Within MACE-MPA-0 (machine-learned potential), monoclinic gallium lutetium oxide (Ga3LuO6) (space group Cm) is found to have a B_0 of 134 GPa.
When CdAl2Se4 (I-4) is measured, the band gap is 3.08 eV (13 K, optical energy gap). cubic cadmium aluminum selenide (space group Fd-3m) was studied in HSE06, where its calculated minimum vertical band gap equals 2.275 eV.
half-Heusler ScPtSb (space group F-43m) was studied in LDA, where its V/N equals 20.6 Å³ per atom.
cubic zirconium platinum germanide (ZrPtGe) (space group F-43m) (at 2 GPa) was studied in PBE0, where its calculated bandgap energy equals 2.35 eV.
As measured, unstrained Sr2MnO4 (β, K2NiF4 type, I4/mmm) has a = 3.787, c = 12.496 Å (data taken at 300 and 4.2 K, neutron powder diffraction). tetragonal strontium manganese oxide (Sr2MnO4) (space group I4/mmm) (-2% uniaxial strain along [110]) was studied in r2SCAN, where its unit-cell parameter a equals 3.757 angstrom, its c equals 12.58 angstrom, its ρ_calc equals 5.503 g/cm3, its average distance from each atom to its closest neighbor equals 2.082 angstrom, its shortest O nearest-neighbour distance equals 1.879 angstrom and its longest center-to-vertex distance in the O coordination polyhedron equals 1.952 angstrom.
Within BLYP, tetragonal Mn-Pt-Ni compound Mn2PtNi5 (space group P4/mmm) (-3% uniaxial strain along [100]) is found to have a net magnetization of 1.18 μB per atom.
tetragonal WTeO6 (space group P4/mbm) was studied in PW91, where its calculated minimum vertical band gap equals 0.504 eV.
rhombohedral ordered In1.5Ga0.5O3 (space group R3) was studied in PBE (remark: without LO-TO splitting), where its highest Γ-point phonon frequency equals 584 cm-1.